{"formula": "Sn2GePb", "sg": "#156", "xc": "rSCAN", "remark": "doubtful: it includes the strain energy of another functional's geometry", "enthalpy of formation [eV atom⁻¹]": 0.14}
{"formula": "NaInI4", "sg": "P3m1", "xc": "DFT (LDA)", "enthalpy of formation [eV atom⁻¹]": -0.95}
{"formula": "CuCoNi2", "sg": "F-43m", "xc": "DFT (PBE)", "enthalpy of formation [eV atom⁻¹]": 0.15}
{"formula": "CrMnV2O8", "sg": "#12", "xc": "PBE+U", "enthalpy of formation [eV atom⁻¹]": -2.25}
{"formula": "YTaO4", "sg": "C2/m", "expt.": "YTaO4 (M' monoclinic, P2/c): formation enthalpy -2067 kJ/mol (powder, 298 K, oxide melt solution calorimetry with literature oxide enthalpies)", "xc": "MACE-MPA-0+D3(BJ) (machine-learned potential)", "enthalpy of formation [eV atom⁻¹]": -3.38}
{"formula": "GaAlAs2", "sg": "P3m1", "xc": "DFT (LDA)", "remark": "doubtful: it includes the strain energy of another functional's geometry", "enthalpy of formation [eV atom⁻¹]": -0.41}
{"formula": "TiTaAlC", "sg": "#164", "xc": "DFT (PBEsol)", "enthalpy of formation [eV atom⁻¹]": -0.68}
{"formula": "TaNb4C5", "sg": "R-3m", "xc": "DFT (r2SCAN)", "remark": "doubtful: it includes the strain energy of another functional's geometry", "enthalpy of formation [eV atom⁻¹]": -0.71}
{"formula": "VMn2Al", "sg": "P42/mmc", "xc": "DFT (LDA)", "remark": "doubtful: it includes the strain energy of another functional's geometry", "enthalpy of formation [eV atom⁻¹]": -0.25}
{"formula": "TiNiAl2", "sg": "#139", "xc": "DFT (LDA)", "remark": "doubtful: it includes the strain energy of another functional's geometry", "enthalpy of formation [eV atom⁻¹]": -0.32}
{"formula": "TiVSi2", "sg": "Cmmm", "xc": "PET-MAD-S 1.6 (machine-learned potential)", "enthalpy of formation [eV atom⁻¹]": -0.40}
{"formula": "TaTiS2Se2", "sg": "#12", "xc": "PBE+D3(BJ)", "enthalpy of formation [eV atom⁻¹]": -1.13}